First-principles data

| crystal | space group | method | mean atomic volume [Å³/atom] | lab value |
|---|---|---|---|---|
| cubic Sc2O3 | Ia-3 | revPBE+D3 | 12 | volume = 11.80 Å³/atom (diffraction) |
| rhombohedral Na₃Li(SO₄)₂·6H₂O | R3c, no. 161 | GGA-PBEsol | 10 | - |